DFT results

Experiment gives CoP (Pnma) a = 5.076, b = 3.281, c = 5.599 Å (diffraction, on the paper's own axes). PBEsol gives CoP [Pnma] a lattice constant a of 5.003 Å, a lattice constant b of 3.231 Å and a lattice constant c of 5.471 Å. r2SCAN gives rhombohedral Li2MoO4 [R-3, No. 148] an electronic permittivity of 2.79. Measurements on FeAl2O4 (Fd-3m) find a volume of 9.69 Å³/atom (diffraction). optB86b-vdW predicts that FeAl2O4 spinel has a volume of 10 Å³/atom. B3LYP gives β-Ti3Au [Pm-3n, No. 223] a spin moment of Ti of 0.41 μB. HSE06 predicts that WOF4 [P-1] (remark: it relaxed far from the starting structure) has a calculated band gap of 6.6 eV. Experimentally, ZnO (P63mc) has an electronic permittivity of 3.75 (wurtzite). r2SCAN predicts that wurtzite ZnO [P63mc, No. 186] has an electronic permittivity of 4.31. As measured, MnPS3 (C2/m) has a band gap of 3.0 eV (monoclinic). HSE06+D3 predicts that monoclinic MnPS3 [C2/m, No. 12] (remark: D3 may have made this false) has a calculated band gap of 2.9 eV. In experiments on Na2SiO3 (Cmc21), a = 10.43, b = 6.02, c = 4.81 Å (diffraction, on the paper's own axes). vdW-DF-cx gives orthorhombic Na2SiO3 [Cmc21, No. 36] a lattice constant a of 10.609 Å, a lattice constant b of 6.125 Å and a lattice constant c of 4.844 Å. HSE06 predicts that trigonal Mn4Nb2O9 [P-3c1, No. 165] (remark: in its own antiferromagnetic order) has a magnetic moment of 0.0 μB/atom. Experiment gives UO (Fm-3m) a volume of 14.89 Å³/atom (diffraction). SCAN gives cubic UO [Fm-3m, No. 225] a volume of 14 Å³/atom. In experiments on Co2FeSi (Fm-3m), the formation enthalpy is -154 kJ/mol (powder, 298 K, high-temperature direct synthesis calorimetry). HSE06 predicts that cubic Co2FeSi [Fm-3m, No. 225] has a formation energy of -0.5 eV/atom. BEEF-vdW predicts that eitelite Na2Mg(CO3)2 has an elastic constant C33 of 90.6 GPa, an elastic constant C44 of 19.6 GPa and an elastic constant C66 of 60.9 GPa. r2SCAN+rVV10 predicts that hexagonal SmPd2Al3 [P6/mmm, No. 191] has a longitudinal speed of sound of 5.56 km/s, a transverse speed of sound of 3.13 km/s and a Debye temperature of 397 K. In experiments on PbF2 (Fm-3m), the band gap is 5.0 eV (CaF2 type, approximate). r2SCAN+rVV10 predicts that beta-PbF2 has a calculated least direct gap of 5.02 eV. Experimentally, MgWO4 (P2/c) has an optical gap of 4.17 eV (at an unstated temperature, by ultraviolet–visible spectroscopy, on a sample made by solid-state reaction). evGW0 gives huanzalaite (MgWO4) (structure from r2SCAN relaxation) a calculated band gap of 5.7 eV. Experimentally, Pd2Si (P-62m) has a formation enthalpy of -240 kJ/mol (298 K). r2SCAN gives palladosilicide (Pd2Si) a formation energy of -0.7 eV/atom. When La3CuGeSe7 (P63) is measured, the band gap is 2.0 eV (hexagonal, approximate value). PBE+D3 predicts that hexagonal La3CuGeSe7 [P63, No. 173] has a calculated band gap of 1.1 eV. BLYP predicts that Nd10OSe14 [I41/acd] has a formation energy of -2.0 eV/atom. When CeN (Fm-3m) is measured, the volume is 15.73 Å³/atom (diffraction). MACE-MPA-0 (a learned potential that was trained on PBE), at its own relaxed structure and not DFT's predicts that NaCl-type CeN has a volume of 16 Å³/atom. r2SCAN with independent particles and HSE06's gap, where absorption reaches 1 per μm gives tetragonal Na3WO4Cl [P4/nmm, No. 129] (structure from r2SCAN relaxation) a calculated optical gap of 6.65 eV. HSEsol gives orthorhombic BaGd2ZnO5 [Pnma, No. 62] a formation energy of -3.0 eV/atom. As measured, ZrN (Fm-3m) has a volume of 11.99 Å³/atom (diffraction). revPBE+D3 gives rock salt ZrN [Fm-3m, No. 225] a volume of 12 Å³/atom. When SbSI (Pnma) is measured, a = 8.533, b = 4.104, c = 10.142 Å (powder, 300 K, synchrotron XRD, on the paper's own axes). PBE gives paraelectric SbSI a lattice constant a of 9.061 Å, a lattice constant b of 4.118 Å and a lattice constant c of 10.931 Å. r2SCAN+rVV10 predicts that CaSnO3 [Pnma] has a formation energy of -2.6 eV/atom. vdW-DF3-opt2 predicts that Ta2AlC MAX phase (remark: the same as without the splitting, since it is a metal in vdW-DF3-opt2) has a highest phonon at Γ with LO-TO splitting of 668 cm⁻¹. Experiment gives Zr5Sn3 (P63/mcm) a formation enthalpy of -569.6 kJ/mol (direct synthesis calorimetry). B3LYP predicts that hexagonal Zr5Sn3 [P63/mcm, No. 193] has a formation energy of -0.5 eV/atom. In the lab, CuAl2O4 (Fd-3m) shows a = 8.09 Å (H1_1 (spinel type), diffraction). revPBE gives CuAl2O4 spinel a lattice constant a of 8.219 Å. As measured, MgCr2O4 (Fd-3m) has an optical gap of 1.95 eV (nanostructure, diffuse reflectance). SCAN predicts that MgCr2O4 [Fd-3m] has a calculated band gap of 3.2 eV. When Bi2ZnB2O7 (Pba2) is measured, the volume is 12.13 Å³/atom (293 K, diffraction). B3LYP gives orthorhombic Bi2ZnB2O7 [Pba2, No. 32] a volume of 13 Å³/atom. HSE06+D3 gives monoclinic TiCl4 [P21/c, No. 14] a calculated band gap of 4.7 eV. Experimentally, BiTaO4 (P-1) has a band gap of 2.77 eV (powder, UV-visible diffuse reflectance). B3LYP predicts that orthorhombic BiTaO4 (structure from r2SCAN relaxation) has a calculated band gap of 4.8 eV. As measured, FeGe (P213) has a volume of 12.89 Å³/atom (diffraction). vdW-DF2 predicts that B20 FeGe [P213, No. 198] has a volume of 14 Å³/atom.